Calculated properties

B2 WMo, external pressure of 6 GPa / revPBE (remark: doubtful: it includes the strain energy of another functional's geometry) / enthalpy relative to the CuPt type structure: -413.6 meV/atom
Cd3Zn3SSe5 (P3m1) / MACE-MPA-0+D3(BJ) (machine-learned potential) / elastic constant C44: 12.29 GPa / Poisson's ratio (Hill average): 0.362 / longitudinal speed of sound in a polycrystal: 3.850 km/s / transverse speed of sound in a polycrystal: 1.789 km/s / elastic Debye temperature: 204.7 K
Cd$_{2}$SSe (Cm, #8), (100) plane strained biaxially by -1% / Stillinger-Weber (force field) / volume: 26 Å³ per atom
InGa2N3 (Imm2) / DFT (PBE) / theoretical smallest direct gap: 0.747 eV
cubic HfO$_{2}$ (Fm$\bar{3}$m, #225) / DFT-LDA / theoretical band gap: 3.6 eV [expt.: HfO2 (phase not stated): band gap 5.5 eV]
HfAl (P$\bar{6}$m2, #187), ε_[1$\bar{1}$00] = -1%, uniaxial / DFT (PBEsol) / mean transverse strain: 0.407 %
TaPbSe$_{2}$ (P$\bar{6}$m2, #187), external pressure of 4 GPa / DFT (PBEsol) / volume: 23 Å³ per atom [expt.: TaPbSe2 (P-6m2) at ambient pressure: volume 23.96 Å³/atom (diffraction)]
Mn$_{3}$Fe$_{9}$Co$_{4}$ (Pmmm, #47) / DFT (PBE) / longest distance from Co to its first shell of neighbours: 2.461 Å
Mg3ZnO4 (C2/m), -2.4% biaxial strain in the (001) plane / vdW-DF-C09 / volume: 9 Å³ per atom
carobbiite (KF) / r2SCAN meta-GGA / theoretical smallest direct gap: 6.998 eV [expt.: band gap 11.0 eV (rock-salt, approximate)]
TaNbS5 (Pm) / DFT (PBE) / volume: 25 Å³ per atom
GeSc$_{2}$Se$_{4}$, two-dimensional structure, +1.5% in-plane biaxial strain / HSE06 hybrid DFT / theoretical smallest direct gap: 1.039 eV
ScGa$_{3}$Al$_{2}$N$_{6}$ (P3m1, #156) / PET-OMAD-S (machine-learned potential) / elastic constant C44: 68.58 GPa
In$_{2}$Ga$_{2}$As$_{3}$Sb (Pm, #6) / PBEsol+D3(BJ) / theoretical band gap: 0.0 eV
CuPt-ordered Ga$_{2}$PAs / WC / energy of formation: -0.4 eV per atom
D022 TiAl$_{3}$, ε_[110] = -0.8%, uniaxial / DFT (PBE) / theoretical band gap: 0.0 eV [expt.: unstrained TiAl3 (phase not stated): band gap 0 eV (metallic, no gap)]